Simulation summary

With r2SCAN meta-GGA, we obtain for trigonal CdYCsCl₆ in P312 a computed E_g^dir of 4.846 eV.
Calculations on GaS in R3m with HSE06+D3(BJ) yield a computed E_g^dir of 2.777 eV. Measurements on GaS (P63/mmc) find a smallest direct gap of 2.92 eV (modulated reflectance at room temperature).
Calculations on rhombohedral PbSrSe₂ in R-3m (on the lattice of BaPbSe2) with RS-DDH yield a computed E_g^dir of 2.120 eV.
Calculations on trigonal BiInSr in P3m1 with HSE06 hybrid DFT yield a computed E_g^dir of 0.683 eV.
With r2SCAN meta-GGA, we obtain for tetragonal Na₂SeI₄ in I4/mmm a computed E_g^dir of 1.641 eV.
Calculations on Cd2Zn3Te5 in I-4m2 (+1.2% shear strain between [100] and [001]) with SOGGA yield a computed E_g^dir of 0.956 eV. As measured, Cd0.4Zn0.6Te (alloy, zinc blende, F-43m) has an optical gap of 1.7 eV (film, direct; thermally evaporated, annealed at 400 C in Ar, UV-VIS-NIR spectroscopy).
With GW (G0W0@HSE06), we obtain for bulk Janus 3R-MoSSe a computed E_g^dir of 2.174 eV.
With r2SCAN meta-GGA, we obtain for monoclinic Pt₂P₃N in P2₁ (-4.5% uniaxial strain along [010], other dimensions held) a computed E_g^dir of 1.021 eV.
Calculations on rhombohedral ordered Ga₀.₂Al₀.₈As₀.₂Sb₀.₈ in R3m with HSE06 hybrid DFT yield a computed E_g^dir of 0.473 eV and a direction-averaged hole mass m_h (harmonic mean) of 0.172 m₀.
Calculations on N3Cl in Cmc21 with DFT-LDA yield a computed E_g^dir of 1.925 eV.
Calculations on MgSn2S3 in I4/mmm with HSE06 hybrid DFT yield a computed E_g^dir of 1.131 eV.
With DFT-LDA, we obtain for cubic VRb₃Se₄ in I-43m a computed E_g^dir of 1.090 eV.